Calculated properties

Mg2TiO4 in P4122, -1.5% biaxial strain in the (001) plane by AM05 → volume per atom 10.6 A^3/atom
SrMn₂O₄ in C2/c, #15, under uniaxial strain of +1.5% in the [100] direction by DFT (PBE) → volume per atom 12.8 A^3/atom
Tb₅NiSb₉ in P4/n, #85 by DFT (PBE) → volume per atom 26.8 A^3/atom
CdAlS₂Cl in P2/m, #10, at 1.5 GPa by PBEsol+D3(BJ) → volume per atom 20.8 A^3/atom
Sr₄V₂AgO₉ in Fmm2, #42 by PBE+U → volume per atom 14.1 A^3/atom
Ba2LaNbO6 in C2/m, -2% biaxial strain in the (001) plane by PET-OMAD-S (machine-learned potential) → volume per atom 15.8 A^3/atom [measured: unstrained Ba2LaNbO6 (C2/m): volume = 16.10 Å³/atom (diffraction)]
ZnGeN₂ in P3m1, #156 by RPBE → volume per atom 12.2 A^3/atom [measured: ZnGeN2 (Pna21): volume = 11.40 Å³/atom (diffraction)]
HfTi₃O₈ in Pm, #6 by DFT (r2SCAN) → volume per atom 17.5 A^3/atom
Hf4ZrC5 in I4/mmm, +1.5% biaxial strain in the (001) plane by PET-OMat-S (machine-learned potential) → volume per atom 12.9 A^3/atom
Sr₂HfSnO₆ in Fm3̄m, #225 by MACE-MPA-0 (machine-learned potential) → volume per atom 13.9 A^3/atom
SrAl4 in I4/mmm by DFT (PBE) → volume per atom 22.4 A^3/atom
Ge₄SSe₂Te in Pm, #6, under uniaxial strain of -1.5% in the [010] direction by rev-vdW-DF2 → volume per atom 24.1 A^3/atom